First-principles data

- TlSe-type InGaTe2 [I4/mcm]: LDA formation energy per atom -0.28 eV per atom
- monoclinic La2YRh3C6 [C2]: rev-vdW-DF2 (remark: doubtful: it includes the strain energy of another functional's geometry) formation energy per atom -0.34 eV per atom
- PtPd2In [P4/mmm]: RPA@r2SCAN formation energy per atom -0.47 eV per atom
- hexagonal YHfB4 [P6/mmm], periodic 2/2 multilayer: PET-OMAD-S (machine-learned potential) formation energy per atom -0.84 eV per atom
- orthorhombic Na5LiTePo2 [Imm2]: GGA-PBEsol formation energy per atom -0.80 eV per atom
- tetragonal BaLa2ZnTe5 [I4/mcm]: GGA-PBEsol formation energy per atom -1.35 eV per atom
- CaPdPtGa2 [I-4m2]: r²SCAN formation energy per atom -0.83 eV per atom
- orthorhombic NiCu3 [Pmmm]: r²SCAN formation energy per atom 0.03 eV per atom
- triclinic CuPbAsO4 [P-1]: HSE (remark: doubtful: it includes the strain energy of another functional's geometry) formation energy per atom -1.16 eV per atom
- ZnHg5Se4Te2 [P3m1]: PET-OMAD-S (machine-learned potential) formation energy per atom -0.21 eV per atom
- monoclinic W4CuAgAl6 [C2/m]: MACE-MPA-0 (machine-learned potential) formation energy per atom 0.01 eV per atom
- tetragonal LaZnN [P42/mmc]: r²SCAN formation energy per atom -0.64 eV per atom
- tetragonal TiNb2Ru3 [P4/mmm]: MS-PBEl formation energy per atom -0.43 eV per atom
- Hf2ZnN [P63/mmc]: MACE-MPA-0 (machine-learned potential) formation energy per atom -1.01 eV per atom
- tetragonal LaRh2B2O [I4/mmm]: MACE-MPA-0 (machine-learned potential) formation energy per atom -1.31 eV per atom
- monoclinic K2YSbTe4 [P2/m]: GGA-PBEsol formation energy per atom -0.95 eV per atom
- monoclinic ZrSe2S6 [C2/m]: r2SCAN+SOC (remark: doubtful: it includes the strain energy of another functional's geometry) formation energy per atom -0.37 eV per atom
- orthorhombic CdHg2ZnTe4 [Amm2]: GGA-PBEsol formation energy per atom -0.25 eV per atom
- monoclinic KICl2 [C2/c]: LDA (remark: doubtful: it includes the strain energy of another functional's geometry) formation energy per atom -1.32 eV per atom
- monoclinic PbSn2ZnSeS3 [Cm]: r²SCAN formation energy per atom -0.60 eV per atom
- orthorhombic Ti7Cr [Cmmm]: r²SCAN formation energy per atom 0.07 eV per atom
- tetragonal Pt2AgCu [P4mm]: HSE (remark: doubtful: it includes the strain energy of another functional's geometry) formation energy per atom -0.06 eV per atom
- tetragonal TaP [I41md]: SCAN formation energy per atom -0.97 eV per atom
- monoclinic BiSbSTe2 [C2/m]: HSE06+D3(BJ) formation energy per atom -0.23 eV per atom
- cubic Ti3Pd [Pm-3n]: r2SCAN+rVV10 (remark: doubtful: it includes the strain energy of another functional's geometry) formation energy per atom -0.35 eV per atom
- monoclinic BaSr3Cu4Sb4 [C2/m]: rev-vdW-DF2 (remark: doubtful: it includes the strain energy of another functional's geometry) formation energy per atom -0.68 eV per atom
- triclinic Zn2GeSiBiSb3 [P1]: GGA-PBEsol formation energy per atom 0.09 eV per atom
- AgBGeO4 [I-4]: r2SCAN+rVV10 (remark: doubtful: it includes the strain energy of another functional's geometry) formation energy per atom -1.74 eV per atom
- monoclinic Cd2Hg2SeS3 [C2]: LDA (remark: doubtful: it includes the strain energy of another functional's geometry) formation energy per atom -0.44 eV per atom
- rhombohedral Y2SbSe [R-3m]: LDA formation energy per atom -1.61 eV per atom
- tetragonal MgS [P42/mnm]: GGA-PBEsol formation energy per atom -1.40 eV per atom [measured: MgS (Fm-3m): formation enthalpy = -345 kJ/mol (298 K, thermochemical tables)]
- orthorhombic Ca2Pd2Cd [Immm]: r2SCAN+D3(BJ)-ATM formation energy per atom -0.68 eV per atom